TiNi5 (Cmmm), -1.5% biaxial strain in the (001) plane
functional: DFT (r2SCAN)
d_max from Ti to its first coordination shell: 2.536 Å
out-of-plane strain ε⊥ for the (001) orientation: 1.844 %

MgNbOsAl (F-43m)
functional: PET-OMat-S (machine-learned potential)
speed of sound (longitudinal, polycrystalline): 5.538 km s⁻¹
vt (polycrystal): 2.913 km s⁻¹
Debye temperature from elastic constants: 386.3 K

GeV5C5Sn (Pmm2)
functional: DFT-PBEsol
R at 589 nm: 40.38 %
optical constant n at 589 nm: 3.151
589 nm extinction coefficient: 1.977
optical constant n at 193 nm: 1.232
193 nm extinction coefficient: 2.157

Sr2Pd4ZnGe3 (P-4m2)
functional: LAK
remark: doubtful: it includes the strain energy of another functional's geometry
formation energy from the elements: -0.6 eV atom⁻¹

TiNb2Ru4Al (R-3m), -1% biaxial strain in the (0001) plane
functional: DFT-PBEsol
mean atomic volume: 14 Å³ per atom

TiZr3SSe7 (P3m1), +2.4% biaxial strain in the (0001) plane
functional: HSE06+D3
mean atomic volume: 26 Å³ per atom

ScGeSbS4 (R3m)
functional: rev-vdW-DF2
remark: doubtful: the gap is so narrow that the bands may be inverted
electron effective mass m*: 0.92 m_0

CoAg2CuSn4 (P3m1)
functional: hybrid DFT (HSE06)
electronic density of states near the Fermi level (within about 0.2 eV): 0.323 states/eV per atom

Ti2PtSe6 (C2/m), at 3 GPa
functional: DFT (LDA)
electronic density of states near the Fermi level (within about 0.2 eV): 0.279 states/eV per atom

GeS2 (P42/nmc), at 4 GPa
functional: HSE06+D3
dilatation ΔV/V: -12.32 %

TiP2O6F2 (P-3)
functional: HSE06+D3(BJ)
theoretical Eg (direct): 4.947 eV

TlSe-type InGaSe2 (I4/mcm), +0.8% uniaxial strain along [110]
functional: DFT-PBEsol
mean atomic volume: 25 Å³ per atom

Ga5N2PSb2 (R3m)
functional: DFT (LDA)
theoretical Eg: 0.0 eV

GeH3BCl5NSi (P21/m)
functional: DFT (LDA)
electron effective mass m*: 2.24 m_0

C6H6BIO2 (P-1)
functional: optB86b-vdW
theoretical Eg: 3.4 eV

Y2BiO2 (I4/mmm)
functional: DFT (r2SCAN)
a-axis lattice constant: 3.869 Å
lattice parameter c: 13.49 Å
ρ_calc: 6.888 g/cc
mean NN distance: 2.491 Å
minimum distance from O to its nearest neighbors: 2.225 Å
d_max from O to its first coordination shell: 2.225 Å
expt.: a = 3.873, c = 13.236 Å (ThCr2Si2 type, polycrystal, nominal O content x = 1.1, reductive, powder XRD Rietveld)

MgZn4SSe4 (R3m), +1.5% biaxial strain in the (10-10) plane
functional: DFT-PBEsol
electron effective mass m*: 0.12 m_0

CrPt2Al4 (R-3m)
functional: DFT-PBEsol
formation energy from the elements: -0.8 eV atom⁻¹

Mn3P (I-4)
functional: DFT-PBEsol
net magnetic moment μ: 0.2 μB per atom

Fr2AsOF5 (I4mm)
functional: r2SCAN+D4
εs: 5

Hf2ZrV3N6 (P-62m)
functional: DFT (LDA)
formation energy from the elements: -1.6 eV atom⁻¹

SnGeSi6 (I-4), +2.4% biaxial strain in the (100) plane
functional: r2SCAN-L
directional harmonic mean hole mass ⟨1/mh*⟩⁻¹: 0.175 m_0

BaAg2SnSe3Te (P1)
functional: SevenNet-0 (machine-learned potential)
lowest zone-center optical phonon frequency (negative if imaginary): 20.66 cm⁻¹

Mg4S2SeTe (P-4m2)
functional: HLE17
directional harmonic mean hole mass ⟨1/mh*⟩⁻¹: 0.829 m_0

Cd3Zn3S2Te4 (P3m1)
functional: DFT (LDA)
remark: doubtful: it includes the strain energy of another functional's geometry
formation energy from the elements: -0.4 eV atom⁻¹

BaPbScTiO6 (F-43m)
functional: MS-B86bl
remark: doubtful
mean atomic volume: 14 Å³ per atom

Li3BiSe4 (I4/mmm)
functional: hybrid DFT (HSE06)
remark: doubtful: it includes the strain energy of another functional's geometry
formation energy from the elements: -0.6 eV atom⁻¹

fcc Au, +1.2% uniaxial strain along [110]
functional: DFT-PBEsol
mean atomic volume: 17 Å³ per atom
expt.: unstrained Au (Fm-3m): volume 16.96 Å³/atom (diffraction)

La2AuCu (Pmc21)
functional: PET-MAD-S 1.6 (machine-learned potential)
remark: doubtful: it relaxed to a cell whose proportions differ from the given one's by over 8%; without LO-TO splitting
highest Γ-point phonon frequency: 127 cm⁻¹

UFe6Ge6 (P6/mmm)
functional: HSE12
theoretical Eg: 0.0 eV

GaNbO4 (C2/m)
functional: PET-OMat-S (machine-learned potential)
mean atomic volume: 13 Å³ per atom
expt.: GaNbO4 (C2): volume 12.59 Å³/atom (diffraction)

MgHg5S6 (C222)
functional: BEEF-vdW
Voigt–Reuss–Hill shear modulus: 14.30 GPa
Young's modulus (Voigt–Reuss–Hill average): 38.90 GPa
ν_VRH: 0.360
speed of sound (longitudinal, polycrystalline): 3.231 km s⁻¹
vt (polycrystal): 1.512 km s⁻¹
Debye temperature from elastic constants: 169.0 K